{"compound": "tetragonal Mg₂ZnO₃", "space_group": "I4/mmm", "system": "uniaxial strain ε = +1.6% along [001]", "method": "AM05", "volume [Å³ per atom]": 9.7}
{"compound": "orthorhombic ordered Mg₀.₅Zn₀.₅O", "space_group": "Cmmm", "system": "under 4.5 GPa pressure", "method": "PET-MAD-S 1.6 (machine-learned potential)", "volume [Å³ per atom]": 11.9}
{"compound": "beta-TaNO", "space_group": "P21/c", "method": "r2SCAN-L", "volume [Å³ per atom]": 10.8, "expt.": "volume = 10.66 Å³/atom (diffraction)"}
{"compound": "Al6N3PAs2", "space_group": "P31m", "method": "r²SCAN", "volume [Å³ per atom]": 15.6}